First-principles data

When a (100)-oriented slab of AgAl$_3$ (about 10 Å thick ({111} on the underlying cubic axes), with Mg for the outermost Al) is calculated with DFT (PBE) (remark: doubtful), the density of states within about 0.2 eV of the Fermi level is 0.336 states/eV per atom.
We ran DFT (PBE) on TiNb$_2$CN$_2$ [P$\bar{3}$m1, #164] and found that its density of states within about 0.2 eV of the Fermi level is 0.434 states/eV per atom.
We ran DFT-LDA on Co2B [I4/mcm] and found that its density of states within about 0.2 eV of the Fermi level is 1.135 states/eV per atom, its spin polarisation near the Fermi level is -48.45 % and its largest spin moment on one atom is 0.795 μB. In the lab, it shows an ordered moment of 0.8 μB (tetragonal CuAl2-type, for Co).
We ran DFT (r2SCAN) on the (001) surface of NiSbS [P213] (11.7 Å film) and found that its density of states within about 0.2 eV of the Fermi level is 0.424 states/eV per atom.